When KZnSb (P63mc) is calculated with WC, the calculated min. direct gap is 0.282 eV.
When trigonal Te (+3% strain along [1-100], no Poisson relaxation) is calculated with PBE+D3 (remark: doubtful: the gap is so narrow that the bands may be crossed or inverted), the calculated min. direct gap is 0.137 eV. In experiments on unstrained Te (hexagonal, P3121), the band gap is 0.34 eV.
When Tl3SbS3 (R3m) is calculated with GW (G0W0@PBE), the calculated min. direct gap is 1.753 eV.
When CdZnSeS (Pmm2) is calculated with PBE0+D4, the calculated min. direct gap is 2.549 eV. As measured, Cd0.5Zn0.5S0.5Se0.5 (wurtzite, P63mc) has a band gap of 2.45 eV (film, 300 K, optical transmission).
We ran HSE06@PBE on perovskite BaSnO3 ((111) biaxial strain, ε = +1.5%) and found that its calculated min. direct gap is 2.560 eV. In the lab, unstrained BaSnO3 (Pm-3m) shows a smallest direct gap of 3.5 eV (single crystal, onset of direct absorption, approximate, ellipsometry).
When YAlO3 (R-3) ((0001) biaxial strain, ε = +0.5%) is calculated with PBEsol, the calculated min. direct gap is 4.784 eV.
When CaCl2 (Fm-3m) ([110]–[001] shear strain: +3.38%) is calculated with GW (G0W0@PBE), the calculated min. direct gap is 7.747 eV. As measured, unstrained CaCl2 (Pnnm) has a band gap of 10.5 eV (single crystal, XPS and quantum yield).
When BiSbSe3 (C2/m) is calculated with HSE06, the calculated min. direct gap is 0.985 eV.
When Zn2STe (R3m) is calculated with HSEsol, the calculated min. direct gap is 1.173 eV.
When Ga3Al2P2As3 (R3m) is calculated with HSE06, the calculated min. direct gap is 1.792 eV.
We ran HSE06@PBE on W4Se7Te (Pm) ((001) biaxial strain, ε = +1.6%) and found that its calculated min. direct gap is 1.470 eV.
We ran AM05 on Li6NBr3 (Fm-3m) and found that its calculated min. direct gap is 2.446 eV.